{"formula": "cubic Ti₃Cu", "sg": "Pm3̄n, #223", "measured": "Ti3Cu (P4/mmm): volume = 15.53 Å³/atom (diffraction)", "xc": "WC", "volume [Å³/atom]": 15.0}
{"formula": "monoclinic ordered SrCd₂Al₀.₅In₀.₅Si", "sg": "C2, #5", "case": "at 1.5 GPa", "xc": "r2SCAN", "lowest optical phonon at the zone centre (negative if imaginary) [cm⁻¹]": 51.24}
{"formula": "GeSi7", "sg": "I-42m", "case": "+3% biaxial strain in the (001) plane", "xc": "PET-MAD-S 1.6 (machine-learned potential)", "volume [Å³/atom]": 21.2}
{"formula": "tetragonal WRu₂Cu", "sg": "P4/mmm, #123", "case": "using the WPt₂Cu cell parameters", "xc": "r2SCAN", "remark": "doubtful", "mean Fermi velocity [10⁵ m/s]": 3.608}
{"formula": "hexagonal NbIrCo", "sg": "P6₃/mmc, #194", "xc": "LDA", "energy of formation [eV/atom]": -0.43}
{"formula": "ZnO", "sg": "P3m1", "case": "+2.4% biaxial strain in the (0001) plane", "xc": "PBEsol", "energy relative to the unstrained cell [meV/atom]": 9.729, "mean in-plane stress, positive in tension [GPa]": 5.463}
{"formula": "wurtzite cadmium monoxide", "case": "initial structure: wurtzite", "measured": "CdO (Fm-3m): volume = 12.94 Å³/atom (diffraction)", "xc": "r2SCAN", "volume [Å³/atom]": 16.5}
{"formula": "orthorhombic Nb₃Mo₅", "sg": "Cmmm, #65", "xc": "PBEsol", "volume [Å³/atom]": 16.1}
{"formula": "orthorhombic RbSr₂TaO₅", "sg": "Immm, #71", "xc": "BLYP", "remark": "doubtful", "hole mass (harmonic mean over directions) [m_e]": 2.746}
{"formula": "hexagonal TiPtAl", "sg": "P6₃/mmc, #194", "xc": "HSE06", "lowest optical phonon at the zone centre (negative if imaginary) [cm⁻¹]": 89.26}
{"formula": "tetragonal Ti₂IrPtGe₂", "sg": "P4̄m2, #115", "xc": "PBEsol", "volume [Å³/atom]": 17.2}
{"formula": "SrAg", "sg": "R-3m", "xc": "HSE06", "density of states within about 0.2 eV of the Fermi level [states/eV per atom]": 0.489, "mean Fermi velocity [10⁵ m/s]": 6.657}
{"formula": "monoclinic Y₂C₃N₆", "sg": "C2/m, #12", "xc": "r2SCAN", "lowest optical phonon at the zone centre (negative if imaginary) [cm⁻¹]": 110.5}
{"formula": "monoclinic GaAl₅P₅As", "sg": "Cm, #8", "case": "at 3 GPa", "xc": "r2SCAN", "longest distance from Al to its first shell of neighbours [Å]": 2.409, "change in volume [%]": -3.159}
{"formula": "rhombohedral NaLi₂AlF₆", "sg": "R3̄, #148", "xc": "r2SCAN", "remark": "without LO-TO splitting", "top optical phonon [cm-1]": 605}
{"formula": "Zr8LiPdAg2", "sg": "I4/mmm", "xc": "PBEsol", "energy of formation [eV/atom]": -0.16}
{"formula": "SnZn4Se5", "sg": "I-4m2", "xc": "TASK", "mean electron mass [m_e]": 0.66}
{"formula": "cubic HfMnCuRh", "sg": "F4̄3m, #216", "xc": "PET-OMat-S (machine-learned potential)", "lowest optical phonon at the zone centre (negative if imaginary) [cm⁻¹]": 114.0}
{"formula": "hexagonal AuInSn", "sg": "P6₃mc, #186", "xc": "mBEEF", "remark": "doubtful: it includes the strain energy of another functional's geometry", "energy of formation [eV/atom]": -0.22}
{"formula": "tetragonal GaAl₄N₂As₃", "sg": "I4̄m2, #119", "xc": "PET-OMat-S (machine-learned potential)", "volume [Å³/atom]": 17.3}
{"formula": "wurtzite zinc monosulfide", "sg": "P6₃mc, #186", "case": "-4.5% strain applied along the [11̄00] axis", "measured": "unstrained ZnS (cubic, F-43m): hole mobility = 0.001 m²/(V s) (298 K); unstrained ZnS (phase not stated): electron mobility = 180 cm²/(V s) (300 K, high purity)", "xc": "PBEsol on HSE06 bands+SOC", "electron mobility at 300 K (mean over directions) [cm²/(V s)]": 450.6, "electron mobility at 300 K (along the stress) [cm²/(V s)]": 411.7, "electron mobility at 300 K (across the stress, on average) [cm²/(V s)]": 470.1, "hole mobility at 300 K (mean over directions) [cm²/(V s)]": 66.74, "hole mobility at 300 K (along the stress) [cm²/(V s)]": 128.1, "hole mobility at 300 K (across the stress, on average) [cm²/(V s)]": 36.08}
{"formula": "orthorhombic ScPb₂NbO₆", "sg": "Amm2, #38", "xc": "PET-OMAD-S (machine-learned potential)", "remark": "without LO-TO splitting", "top optical phonon [cm-1]": 710}
{"formula": "hexagonal SrCd₅", "sg": "P6/mmm, #191", "xc": "HSE06", "lowest optical phonon at the zone centre (negative if imaginary) [cm⁻¹]": 39.31}
{"formula": "trigonal Ca₂Au₂AsBi", "sg": "P3m1, #156", "xc": "optB88-vdW", "density of states within about 0.2 eV of the Fermi level [states/eV per atom]": 0.133}